{"formula": "Lu2SiGeS2", "sg": "P-4m2", "xc": "SG4", "volume [Å³/atom]": 18.6}
{"formula": "Sb2CrO2S3", "sg": "I4/mmm", "xc": "HSE06", "volume [Å³/atom]": 15.8}
{"formula": "ZnPdLaCa", "sg": "Amm2", "xc": "MACE-MPA-0 (machine-learned potential)", "volume [Å³/atom]": 25.9}
{"formula": "GaRhFeZr", "sg": "F-43m", "xc": "r²SCAN", "volume [Å³/atom]": 14.6}
{"formula": "Cu2CdSiS4", "sg": "Pmn21", "case": "-1.5% uniaxial strain along [010]", "xc": "PBEsol", "volume [Å³/atom]": 18.5, "measured": "unstrained Cu2CdSiS4 (Pmn21): volume = 19.24 Å³/atom (diffraction)"}
{"formula": "SnSe", "sg": "P3m1", "case": "+1.2% biaxial strain in the (0001) plane", "xc": "r2SCAN+rVV10", "volume [Å³/atom]": 30.8, "measured": "unstrained SnSe (Fm-3m): volume = 27.27 Å³/atom (diffraction)"}
{"formula": "AlLuCO", "sg": "P63mc", "xc": "PET-MAD-S 1.6 (machine-learned potential)", "volume [Å³/atom]": 12.6}
{"formula": "Pd2ZrSr", "sg": "P4/mmm", "xc": "PET-OMAD-S (machine-learned potential)", "volume [Å³/atom]": 21.3}
{"formula": "Mg4ZnS2Te3", "sg": "R3m", "xc": "PBE0", "volume [Å³/atom]": 28.1}
{"formula": "LuCuO2", "sg": "R-3m", "xc": "SevenNet-0 (machine-learned potential)", "volume [Å³/atom]": 14.6}
{"formula": "TaNi5", "sg": "Cmmm", "xc": "EAM (force field)", "volume [Å³/atom]": 11.6}
{"formula": "SnMgLi2Se2Te2", "sg": "C2", "xc": "PET-OMat-S (machine-learned potential)", "volume [Å³/atom]": 29.5}
{"formula": "Cu5Au", "sg": "P-62m", "xc": "PBEsol", "volume [Å³/atom]": 12.4}
{"formula": "SnAg2Se3", "sg": "Imm2", "xc": "MACE-MPA-0 (machine-learned potential)", "volume [Å³/atom]": 28.7}
{"formula": "GaBNAs", "sg": "P-6m2", "case": "-3% biaxial strain in the (0001) plane", "xc": "rev-vdW-DF2", "volume [Å³/atom]": 15.4}
{"formula": "HfCd2O4", "sg": "C2/m", "case": "+0.75% biaxial strain in the (001) plane", "xc": "HSE06", "volume [Å³/atom]": 14.3}
{"formula": "TiN", "sg": "P63/mmc", "case": "started as wurtzite", "xc": "LDA", "volume [Å³/atom]": 10.7, "measured": "TiN (Fm-3m): volume = 9.49 Å³/atom (diffraction)"}
{"formula": "AlTiHf2C4", "sg": "Pmmm", "xc": "vdW-DF2", "volume [Å³/atom]": 12.1}
{"formula": "Pd2AuZn3", "sg": "P4/mmm", "xc": "OFR2", "volume [Å³/atom]": 14.3}
{"formula": "Sn6S2SeTe3", "sg": "C2/m", "xc": "PET-MAD-S 1.6 (machine-learned potential)", "volume [Å³/atom]": 28.9}
{"formula": "ZnGeP2", "sg": "P-4m2", "case": "+2% biaxial strain in the (001) plane", "xc": "r²SCAN", "volume [Å³/atom]": 20.3, "measured": "unstrained ZnGeP2 (I-42d): volume = 20.05 Å³/atom (diffraction)"}
{"formula": "GaB2NAs2", "sg": "P3m1", "xc": "LDA", "volume [Å³/atom]": 12.8}
{"formula": "Zn5BeS4Se2", "sg": "P3m1", "xc": "r²SCAN", "volume [Å³/atom]": 19.7}
{"formula": "Ga2AlIn2As5", "sg": "R3m", "xc": "r2SCAN+SOC", "volume [Å³/atom]": 25.0}